Simulation summary

Crystal & Symmetry & Case & Method & Remark & Result & experimental value \\
\hline
alpha-GeTe & R3m & uniaxial [0001] strain of -1.2% & RPBE & - & lowest optical-branch frequency at the BZ center (negative for an imaginary mode) 96.46 1/cm & - \\
SnSi$_{2}$Ge$_{3}$ & Cm & ordered, space group Imm2 & DFT (PBE) & - & mean atomic volume 24 Å3/atom & - \\
B2 AuY & - & - & MACE-MPA-0 (machine-learned potential) & - & Hill-averaged shear modulus G$_{H}$ 32.96 GPa; E$_{VRH}$ 87.29 GPa; single-crystal elastic constant C11 126.5 GPa; single-crystal elastic constant C12 60.77 GPa; single-crystal elastic constant C44 33.04 GPa; Hill-averaged Poisson ratio 0.324 & - \\
NbPt$_{3}$S$_{4}$Se$_{4}$ & P2/m & - & rVV10 & - & mean distance between the niobium site and the 6 closest atoms 2.632 angstrom & - \\
Be$_{5}$Fe$_{2}$Al$_{4}$ & C2/m & -3.6% biaxial strain parallel to (001) & DFT (PBE) & - & mean atomic volume 11 Å3/atom & - \\
NiAg$_{4}$ & C2/m & - & DFT (PBE) & - & density of states N(E) averaged over approximately E$_{F}$ ± 0.4 eV 0.515 states/eV per atom & - \\
SrAl$_{2}$SnO$_{6}$ & R32 & 7.5 GPa & rigid-ion Morse (force field) & - & mean atomic volume 10 Å3/atom & - \\
NaBiTe$_{2}$ & I4$_{1}$/amd & +4.5% shear deformation between [110] and [001] & DFT (LDA) & doubtful: the cells may differ in a second way, such as a distortion that only some of them made, so their differences needn't come from the stated change & elastic strain energy 1.893 meV per atom; shear stress τ 0.471 GPa & - \\
MgZnSiO$_{4}$ & I2$_{1}$2$_{1}$2$_{1}$ & - & rigid-ion Morse (force field) & - & Hill-averaged shear modulus G$_{H}$ 38.27 GPa; E$_{VRH}$ 104.6 GPa; Hill-averaged Poisson ratio 0.366; longitudinal sound speed in the polycrystalline material 6.941 km s⁻¹; transverse elastic wave velocity in the polycrystal 3.190 km s⁻¹; Debye temperature from elastic constants 474.6 K & - \\
W$_{2}$MoN$_{3}$ & P3m1 & -1% biaxial strain parallel to (0001) & DFT (PBE) & - & lattice parameter along the a axis 2.901 angstrom; lattice parameter c 19.31 angstrom; D$_{calc}$ 11.93 g/cm^3; average nearest-neighbor distance 2.002 angstrom; minimum first-shell coordination distance d$_{min}$ of Mo 1.986 angstrom; maximum first-shell Mo–neighbour separation r$_{max}$ 2.057 angstrom & - \\
BiSbTe$_{3}$ & - & sheet & DFT (PBE) & - & electron affinity 4.4 eV & - \\
Ru$_{2}$CoNiSi$_{8}$ & P2/m & 1.5 GPa & DFT (PBE) & - & density of states N(E) averaged over approximately E$_{F}$ ± 0.4 eV 0.381 states/eV per atom & - \\
IrO₆Sr₃Zn & R3̄c & - & DFT (PBEsol) & - & theoretical band gap 0.0 eV & - \\
SbTaO$_{4}$ & Cmmm & - & DFT (PBE) & - & Debye temperature from elastic constants 406.1 K & - \\
alpha-LiAlO$_{2}$ & R-3m & - & HSE06@PBE & - & theoretical direct gap E$_{g}$,dir 8.827 eV & - \\
TaPtAs$_{2}$Br$_{2}$ & Pm & - & PBE+D3(BJ) & - & minimum first-shell coordination distance d$_{min}$ of Ta 2.609 angstrom; maximum first-shell Ta–neighbour separation r$_{max}$ 2.865 angstrom & - \\
VPtS$_{2}$Se$_{2}$ & C2/m & uniaxial [001] strain of +1% & r2SCAN+rVV10 & - & magnetization M 0.2 μ_B/atom & - \\
TeMoO6 & P4/mbm & - & DFT (PBEsol) & - & E$_{f}$ -1.4 eV per atom & - \\
Pb$_{2}$SSe & R-3m & +1% biaxial strain parallel to (0001) & DFT (r2SCAN) & without LO-TO splitting & highest phonon wavenumber at q = 0 (without LO–TO splitting) 188 1/cm & - \\
RuCoNi & P2$_{1}$/m & (100) plane strained biaxially by +1.5%, remaining dimensions unchanged & CHGNet 0.3.0 (machine-learned potential) & - & elastic strain energy 8.115 meV per atom; average of the two in-plane principal stresses (tension taken as positive) 6.771 GPa & - \\
CuAu-ordered InGaP$_{2}$ & - & - & DFT (LDA) & - & D$_{calc}$ 4.625 g/cm^3; average nearest-neighbor distance 2.398 angstrom; lattice parameter along the a axis 3.959 angstrom; lattice parameter c 5.646 angstrom; mean distance between the phosphorus site and the 4 closest atoms 2.433 angstrom & - \\
half-Heusler ScAuSn & F-43m & - & DFT (PBEsol) & - & mean atomic volume 22 Å3/atom & volume = 22.04 Å³/atom (diffraction) \\
MnCuTe2 & P-3m1 & +4.5% shear strain between [11-20] and [0001] & DFT (LDA) & - & magnetization M 0.9 μ_B/atom & - \\
Ag$_{2}$O$_{3}$ & Fdd2 & uniaxially strained by +2.4% along [001], zero transverse strain & GLLB-SC & - & theoretical direct gap E$_{g}$,dir 1.536 eV & - \\
Al$_{2}$SeS & R3m & - & PBE+D3(BJ) & - & single-crystal elastic constant C13 9.45 GPa; single-crystal elastic constant C33 36.33 GPa; single-crystal elastic constant C44 9.32 GPa & - \\
HfMoN$_{2}$ & P-6m2 & - & MACE-MPA-0 (machine-learned potential) & doubtful: it relaxed to a cell whose proportions differ from the given one's by over 8%; without LO-TO splitting & highest phonon wavenumber at q = 0 (without LO–TO splitting) 439 1/cm & - \\
InGaO$_{3}$ & R3c & (10-10) plane strained biaxially by +2%, remaining dimensions unchanged & DFT (PBEsol) & doubtful & harmonic mean of the directional hole effective masses 1.508 m_0 & - \\
K2Mn6O13 & C2/m & - & PBE+U & - & magnetization M 0.9 μ_B/atom & - \\
YNbSi$_{2}$ & Pmc2$_{1}$ & - & revPBE & doubtful: it includes the strain energy of another functional's geometry & E$_{f}$ -0.6 eV per atom & - \\
In$_{3}$Sn & C2/m & - & DFT (r2SCAN) & - & mean atomic volume 27 Å3/atom & - \\
Al$_{2}$TeSe & - & sheet & hybrid DFT (HSE06) & - & theoretical direct gap E$_{g}$,dir 2.607 eV & - \\
Ba$_{5}$Mn$_{3}$O$_{10}$ & I4/mmm & - & PBE+U & - & E$_{f}$ -2.5 eV per atom & - \\